formula & space group & case & lab value & functional & remark & result \\
\hline
rock-salt InN & Fm-3m & (110) surface, 16.5 Å film & - & r2SCAN meta-GGA & - & density of states within about 0.2 eV of the Fermi level 0.082 states/eV per atom \\
ordered Mg$_{0.5}$Cd$_{0.5}$F$_2$ & Cmmm, no. 65 & neutral vacant magnesium site ($\mathrm{Vac_{Mg}}$), under +1.5% of biaxial strain in the (010) plane ({110} on the underlying tetragonal axes), 24-atom cell, from the pure elements & - & PBE+D3 & doubtful: it includes the strain energy of another functional's geometry & formation energy 12.57 eV \\
Ca$_2$AgSi(010) slab & Amm2, no. 38 & 3.9 Å film & - & GGA-PBE & - & work function 2.38 eV \\
niobium(IV) selenide (NbSe$_2$) & P6$_3$/mmc, no. 194 & 2D slab, 4 layers & NbSe2 (P63/mmc): work function 5.9 eV & optB88-vdW & - & work function 5.81 eV \\
chalcopyrite copper indium disulfide & - & - & volume 21.04 Å³/atom (diffraction) & GGA-PBE & - & volume 21.8 Å³/atom \\
Ni$_2$GaBi(100) slab & Pmn2$_1$, no. 31 & 4.0 Å film & - & GGA-PBE & doubtful & density of states within about 0.2 eV of the Fermi level 0.705 states/eV per atom \\
KFeCl$_3$ & Pnma, no. 62 & - & ordered moment 4.1 μB (for Fe, 4.2 K, neutron powder diffraction) & GGA-PBEsol & - & largest spin moment on one atom 3.409 μB \\
GaAlSb2 & Cm & - & - & GGA-PBE & - & lattice constant a 6.288 Å; lattice constant b 5.585 Å; lattice constant c 6.270 Å; density 5.909 g/cm³; mean distance to the nearest neighbour 2.835 Å; β of the conventional cell 119.7 ° \\
B2 ruthenium monoaluminide(110) slab & Pm$\bar{3}$m, no. 221 & 8.5 Å film & - & GGA-PBE & - & density of states within about 0.2 eV of the Fermi level 0.880 states/eV per atom \\
Cd$_3$Hg$_3$SSe$_5$ & P3m1, no. 156 & bromine substitutional on selenium ($\mathrm{Br_{Se}}$) (site 3 of 5), 1 in 15 & - & PET-MAD-S 1.6 (machine-learned potential) & - & substitution energy -0.31 eV \\
Hf$_2$TiSnO$_8$ & Immm, no. 71 & - & - & r2SCAN meta-GGA & doubtful: it includes the strain energy of another functional's geometry & formation energy -3.23 eV/atom \\
ordered Sn$_{0.5}$Ge$_{0.5}$O$_2$(010) slab & Cmmm, no. 65 & 13.1 Å film & - & HSE06@PBE & - & ionization potential 8.80 eV \\
CrTiHfN3 & I4mm & (110) surface, 6.5 Å film & - & GGA-PBEsol & - & density of states within about 0.2 eV of the Fermi level 0.278 states/eV per atom; spin polarisation near the Fermi level 5.18 %; largest spin moment on one atom 2.363 μB \\
K$_2$BiPb$_3$ & R$\bar{3}$m, no. 166 & - & - & PET-OMat-S (machine-learned potential) & - & bulk modulus 26 GPa \\
Ta2PdS6 & C2/m & sheet, 1 layer & - & DFT-LDA & doubtful: the k-mesh, or the interpolation on it, may be too coarse & density of states within about 0.2 eV of the Fermi level 0.153 states/eV per atom \\
lanthanum oxyselenide (La$_2$O$_2$Se) & C2/m, no. 12 & neutral vacant lanthanum site ($\mathrm{Vac_{La}}$), under +1% of biaxial strain in the (10-10) plane, 30-atom cell & - & r2SCAN meta-GGA & - & computed widest gap near the Fermi level 2.997 eV; computed gap between filled and empty levels 0.000 eV \\
Hf8BN3O4 & R-3m & - & - & GGA-PBEsol & - & density 13.73 g/cm³; mean distance to the nearest neighbour 2.240 Å; lattice constant a 6.418 Å; lattice constant c 15.71 Å; mean distance from B to its 6 nearest neighbours 2.223 Å; mean distance from N to its 6 nearest neighbours 2.213 Å \\
ordered GeSe$_{0.5}$Te$_{0.5}$ & Cm, no. 8 & - & - & DFT-LDA & - & computed smallest direct gap 0.650 eV \\
InGa$_4$AlN$_6$ & Cm, no. 8 & neutral native nitrogen interstitial ($\mathrm{N_{i}}$), 36-atom cell & - & PBEsol+D3 & - & net spin moment of the cell 1 μB; largest spin moment on one atom 0.501 μB \\
ordered Al$_{0.25}$Ga$_{0.75}$N & P$\bar{4}$3m, no. 215 & - & - & r2SCAN+D3(BJ) & - & bulk modulus 208 GPa \\
ordered Si$_{2.25}$Ge$_{0.75}$N$_4$ & P1, no. 1 & carbon substitutional on nitrogen ($\mathrm{C_{N}}$) (site 3 of 16), 1 in 16 & - & HSE06 hybrid DFT & - & computed widest gap near the Fermi level 3.018 eV; computed gap between filled and empty levels 2.332 eV; net spin moment of the cell 1 μB; largest spin moment on one atom 0.382 μB \\
A15 triniobium aluminide & Pm$\bar{3}$n, no. 223 & - & - & r2SCAN meta-GGA & - & density of states within about 0.4 eV of the Fermi level 1.221 states/eV per atom \\
Al2PAs & P3m1 & neutral As vacancy (site 3 of 3), 48-atom cell & - & r2SCAN+D4 & doubtful: the moment doesn't fit the electron count, so bands are partly filled on this k-mesh & net spin moment of the cell 0.778 μB; largest spin moment on one atom 0.065 μB \\
Ga6Sb4AsP & Cm & - & - & PET-MAD-S 1.6 (machine-learned potential) & - & formation energy -0.29 eV/atom \\
In3GaSe4 & P3m1 & S substituting for Se (site 4 of 4), 1 in 16 & - & DFT-LDA & doubtful: it includes the strain energy of another functional's geometry & substitution energy -0.26 eV \\
ordered Si$_{1.5}$Ge$_{0.5}$C & P2$_1$, no. 4 & - & - & MACE-MPA-0 (machine-learned potential) & - & shear modulus (Hill average) 65.27 GPa; Young's modulus (Hill average) 169.9 GPa; Poisson's ratio (Hill average) 0.302; Vickers hardness (empirical estimate) 9.856 GPa; longitudinal speed of sound in a polycrystal 7.839 km/s; transverse speed of sound in a polycrystal 4.178 km/s \\
CoFe(110) slab & Pm$\bar{3}$m, no. 221 & 7.7 Å film & - & PET-OMat-S (machine-learned potential) & - & surface energy 2.32 J/m2 \\
W$_2$Mo & P$\bar{3}$m1, no. 164 & - & - & GGA-PBE & - & density of states within about 0.2 eV of the Fermi level 0.495 states/eV per atom; mean Fermi velocity 7.987 10⁵ m/s \\
Mg2SnZn3S3Se3 & P31m & (10-10) surface, 12.1 Å film & - & PET-OMat-S+D3(BJ) (machine-learned potential) & - & surface energy 0.43 J/m2 \\
In$_3$ScAl$_2$N$_6$ & P31m, no. 157 & magnesium substitutional on indium ($\mathrm{Mg_{In}}$), 1 in 9 & - & r2SCAN+rVV10 & - & substitution energy -0.03 eV \\
ordered BaSc$_2$Hf$_{0.5}$Zr$_{0.5}$O$_6$ & Pm, no. 6 & - & - & GGA-PBEsol & - & mean distance from Hf to its 8 nearest neighbours 2.248 Å; mean distance from Zr to its 8 nearest neighbours 2.265 Å \\
mercury(II) sulfide (HgS) & P6$_3$mc, no. 186 & - & HgS (F-43m): volume 25.05 Å³/atom (diffraction) & PET-OMAD-S (machine-learned potential) & - & volume 25.3 Å³/atom \\